Computed values

MoSi2-type Ti2Zn (I4/mmm)
functional: PBE
bulk modulus B: 112 GPa

Mg2VO4 (Fd-3m), no spin
functional: r2SCAN
remark: doubtful: the average over energy may be far from the value at the Fermi level itself, and can even change the other way
density of states N(E) averaged over approximately E$_{F}$ ± 0.4 eV: 0.734 states/eV per atom

α-cristobalite SiO2 (P41212)
functional: r2SCAN
average volume per atom: 14 Å³ per atom
experiment: volume 14.36 Å³/atom (301 K, diffraction)

trigonal GaAl$_{5}$P$_{6}$ (P3m1, #156)
functional: PET-MAD-S 1.6+D3(BJ) (machine-learned potential)
average volume per atom: 20 Å³ per atom